Ni5TlP in P4/mmm, tetragonal / HSE12s+SOC / computed band-gap energy: 0.00 eV
Hg2GeSe4 in I-42m / GLLB-SC / computed direct band gap: 1.279 eV; vs expt.: Hg2GeSe4 (I-4): band gap 1.17 eV (powder, UV-vis diffuse reflectance)
FeAg8 in I4/mmm, tetragonal / DFT-PBEsol / density of states within about 0.2 eV of the Fermi energy: 0.710 states/eV per atom / spin polarization near E_F: -64.77 % / maximum atom-resolved spin moment: 2.971 μ_B
Co2CuIn in P4/mmm, tetragonal / MACE-MPA-0 (machine-learned potential) (remark: doubtful: it relaxed to a cell whose proportions differ from the given one's by over 8%) / compression modulus: 133 GPa
YGaO3 in Pm-3m, cubic / vdW-DF-C09 / hole conductivity effective mass (directional harmonic mean): 0.768 m_e / shear modulus (VRH average): 109.8 GPa / Hill-averaged Young's modulus: 277.1 GPa / C11: 358.2 GPa / C12: 112.0 GPa
Ta3NbRu3Co in Amm2, orthorhombic, +4.5% shear strain between [100] and [001] / DFT-PBEsol / strain energy E_s: 5.455 meV per atom / shear stress τ: 2.593 GPa
C10H4Cl2N2S in P-1, triclinic, at 6 GPa / B1WC / computed band-gap energy: 1.93 eV
HSbS2 in C2/m, monoclinic / HSE06+D3 / volume per atom: 21.6 Å³/atom
In2Cu2Hf2Se5S in Pm, monoclinic, -3% uniaxial strain along [100] / DFT-r2SCAN / volume per atom: 23.8 Å³/atom
Ta2Pt3S6Se4 in P3m1 / rev-vdW-DF2 / volume per atom: 20.2 Å³/atom
CaNbVO6 in P-1, triclinic, P-1 order with 33% unlike pairs / DFT-HSE06 / onset of the high-absorption region (α ≥ 10/μm): 4.646 eV / 589 nm reflectivity: 13.13 % / refractive index n (λ = 589 nm): 2.137 / imaginary part of the refractive index at 589 nm: 0.000 / refractive index n (λ = 193 nm): 2.543 / imaginary part of the refractive index at 193 nm: 0.787
B7As3Sb4 in R3, -3.6% biaxial strain in the (0001) plane / DFT-r2SCAN / electron band mass: 0.33 m_e
ilmenite-type magnesium metagermanate in R-3, rhombohedral, -0.5% uniaxial strain along [0001] / PET-OMAD-S (machine-learned potential) / volume per atom: 9.8 Å³/atom; vs expt.: unstrained MgGeO3 (R-3): volume 9.67 Å³/atom (diffraction)
Cu2ZnGeTe4 in Fmm2, orthorhombic / MACE-MPA-0 (machine-learned potential) / volume per atom: 28.4 Å³/atom
TiMn2Se6 in P-3m1, trigonal, at 3 GPa / rev-vdW-DF2 / magnetization M: 0.58 μ_B/atom
plutonium monosulphide in P6_3/mmc, hexagonal, started as wurtzite / HSEsol / maximum atom-resolved spin moment: 5.589 μ_B
Pu in Fddd / DFT-PBEsol / volume per atom: 16.8 Å³/atom; vs expt.: Pu (P21/m): volume 20.04 Å³/atom (diffraction)
BeZnSnGeP4 in C2, monoclinic / PBEsol+D3 / computed band-gap energy: 0.90 eV
C4H4O2 in P2_1, monoclinic, +2% biaxial strain in the (001) plane / G0W0+BSE / binding energy E_bind of the lowest momentum-direct exciton: 2.920 eV / photon energy of the first optically allowed exciton resonance: 5.363 eV / BSE refractive index at 589 nm: 1.587
PtCoCu6 in P4/mmm, +2.4% biaxial strain in the (001) plane, other dimensions held / DFT-PBEsol / density of states within about 0.2 eV of the Fermi energy: 0.832 states/eV per atom / spin polarization near E_F: -59.58 % / maximum atom-resolved spin moment: 1.496 μ_B / mean in-plane stress σ_∥ (positive = tensile): 8.234 GPa
KLaO2 in P6_3/mmc, hexagonal, on the lattice of KYO2 / DD-r²SCANH / computed direct band gap: 5.896 eV
CrPt4 in P-1, triclinic, -2.4% biaxial strain in the (100) plane / MACE-MPA-0 (machine-learned potential) / volume per atom: 14.8 Å³/atom
LaCuSb2O7Cl in P4/mmm, tetragonal / SevenNet-l3i5 (machine-learned potential) / volume per atom: 15.1 Å³/atom
C6Cl4O6Ru2 in C2/m, monoclinic, at 2 GPa / r²SCAN+rVV10 / a-axis length: 9.852 Å / unit cell dimension b: 6.929 Å / lattice parameter c: 8.802 Å / crystallographic density D_x: 2.937 g cm⁻³ / mean distance to the closest neighbouring atom: 1.503 Å